According to r2SCAN meta-GGA, SiSn in P63mc, No. 186 (remark: doubtful: it includes the strain energy of another functional's geometry) has an energy relative to the Pmma phase of -369.4 meV per atom. According to GGA-PBEsol, GaAl5As6 in Pmm2 (remark: without LO-TO splitting) has an ω_max(Γ) of 378 cm⁻¹. According to MACE-MPA-0 (machine-learned potential), In2NiSn in P3m1, No. 156 has a cell volume per atom of 22.6 A^3/atom. At the DFT-LDA level, AlInN2 in R-3m (+2.25% uniaxial strain along [0001]) shows a lattice parameter a of 3.042 Å, a lattice parameter c of 15.51 Å, a theoretical density of 6.806 g cm⁻³, a ⟨d_NN⟩ of 2.134 Å, a shortest Al–neighbor distance in the first coordination shell of 2.082 Å and a distance from aluminum to the furthest atom in its first coordination sphere of 2.082 Å. At the GGA-PBE level, NbCoPb in F-43m, No. 216 (biaxial ε_∥ = +1.5%, (110) plane) shows a lowest Γ-point phonon frequency excluding acoustic modes (imaginary reported as negative) of 159.7 cm⁻¹. According to GGA-PBE, NaAgClBr in R3m (+2% biaxial strain in the (0001) plane) (remark: without LO-TO splitting) has an ω_max(Γ) of 149 cm⁻¹. According to rev-vdW-DF2, Pb2CGe in P-4m2 has a bulk elastic modulus of 47 GPa. According to r2SCAN meta-GGA, AuAgPb3 in C2, No. 5 (uniaxial strain ∥ [001]: -1.5%) has a density of states within about 0.2 eV of the Fermi energy of 0.413 states/eV per atom, a strain energy E_s of 0.096 meV per atom and a σ (uniaxial, tension positive) of 0.065 GPa. At the EAM (force field) level, α-Zr (biaxial ε_∥ = +2%, (10-10) plane) shows a lowest Γ-point phonon frequency excluding acoustic modes (imaginary reported as negative) of 84.06 cm⁻¹. At the AM05 level, Pt2NiPdGe2Si2 in Pm shows a density of states within about 0.2 eV of the Fermi energy of 0.292 states/eV per atom. According to WC, MnCoB2 in Pmn21 (+2.4% uniaxial strain along [001]) has a net magnetic moment μ of 0.49 μ_B/atom. Measurements on unstrained Co0.5Mn0.5B (alloy, Pnma) find a saturation moment per atom of 0.4245 μB (VSM). At the GGA-PBE level, CuAu-ordered InGaSb2 in P-4m2, No. 115 (uniaxial strain ∥ [100]: +2.4%) shows a strain energy E_s of 3.423 meV per atom and a σ (uniaxial, tension positive) of 1.363 GPa. According to r2SCAN meta-GGA, W2PtAl5 in P4/mmm has a density of states within about 0.2 eV of the Fermi energy of 0.504 states/eV per atom. At the GGA-PBE level, Li2TaSbO6 in R3, No. 146 (P = 12 GPa) shows a ΔV/V of -7.355 %. According to PET-OMat-S (machine-learned potential), MnCo3 in Pm-3m has a bulk elastic modulus of 112 GPa. According to GGA-PBEsol, Pt in Fm-3m has a lattice parameter a of 3.917 Å, a theoretical density of 21.57 g cm⁻³ and a ⟨d_NN⟩ of 2.769 Å. Experiment gives it a = 3.915 Å (fcc, 291 K) and a density of 21.45 g/cm³ (native platinum). According to GGA-PBEsol, MoSi3C4 in P3m1 (+2.25% shear strain between [11-20] and [1-100]) has a calculated energy band gap of 0.00 eV. According to GGA-PBE, PbCd2ZnSe4 in P3m1, No. 156 (P = 3 GPa) has a ΔV/V of -6.428 %. According to PET-OMat-S (machine-learned potential), Mn6Cd2CN in P4/mmm has a Voigt–Reuss–Hill shear modulus of 32.66 GPa, an isotropic Young's modulus in the Voigt–Reuss–Hill (VRH) scheme of 87.38 GPa, an elastic stiffness c11 of 119.7 GPa, an elastic stiffness c12 of 75.17 GPa, an elastic stiffness c13 of 76.68 GPa and an elastic stiffness c33 of 110.8 GPa. At the GGA-PBE level, VTaC2 in P-6, No. 174 (biaxially strained by +2.4% in the (11-20) plane, cell otherwise fixed) shows a strain energy E_s of 22.22 meV per atom and a half-trace of the in-plane stress tensor (compression negative) of 12.88 GPa. At the GGA-PBEsol level, TaNb2VO10 in Pm, No. 6 (biaxial ε_∥ = -1.5%, (001) plane) shows a lattice parameter a of 3.866 Å, a b of 3.716 Å, a lattice parameter c of 12.81 Å, a theoretical density of 5.213 g cm⁻³, a ⟨d_NN⟩ of 1.831 Å and a shortest V–neighbor distance in the first coordination shell of 1.608 Å. At the GGA-PBEsol level, MnCoPt4Al2 in R-3m, No. 166 (P = 10 GPa) shows a net magnetic moment μ of 0.70 μ_B/atom. According to MACE-MPA-0 (machine-learned potential), Ti4Nb2CN5 in P-3m1, No. 164 has a lowest Γ-point phonon frequency excluding acoustic modes (imaginary reported as negative) of 89.14 cm⁻¹. At the GGA-PBE level, Nb2O5 in Pbam (+1.5% biaxial strain in the (010) plane) shows an effective mass of electrons of 0.94 m_e. In experiments on Nb2O5 (α), the electron mass is 4 m_e (oxygen-deficient, n-type, Seebeck effect).